Formula, Symmetry, System, Method, Calculated E_g (direct) [eV], observed
α-NaFeO2-type NaInO2, R-3m, on the lattice of CuInO2, HSEsol, 2.573, "unstrained NaInO2 (rhombohedral delafossite, R-3m): band gap = 3.9 eV (powder, diffuse reflectance spectroscopy)"
monoclinic InO7ScSi2, "C2, No. 5", -, GGA-PBE, 3.653, -
rhombohedral BF2NaO3Zn2, "R-3c, No. 167", at 5 GPa, GGA-PBEsol, 3.487, -
TiO2, P42/mnm, on the lattice of SnO2, GGA-PBE, 1.500, "unstrained TiO2 (anatase, I41/amd): smallest direct gap = 3.5 eV"
In2Al3As5, C2, -1.5% biaxial strain in the (001) plane, PBE0@PBE, 2.436, -
monoclinic GeN4Si2, "Cc, No. 9", -, GGA-PBEsol, 3.387, -
YGaN2, Cm, on the lattice of InGaN2, HSE06@PBE, 3.179, -
cubic F2Sn, "Fm-3m, No. 225", on the lattice of PbF2, GW (G0W0 from PBE), 5.185, -
orthorhombic CdMg3SeTe3, "Pmm2, No. 25", -, HSE06, 2.584, -
monoclinic PSnTe3, "P21/c, No. 14", -, PW91, 0.597, -
orthorhombic As3In5P2, "Imm2, No. 44", -0.75% biaxial strain in the (010) plane, r2SCAN+rVV10, 0.388, "As3In5P2 (alloy, F-43m): band gap = 0.79 eV (film, 77 K, photoluminescence)"
trigonal Al2InN3, "P3m1, No. 156", -3% uniaxial strain along [1-100], HSE06@PBE, 1.466, -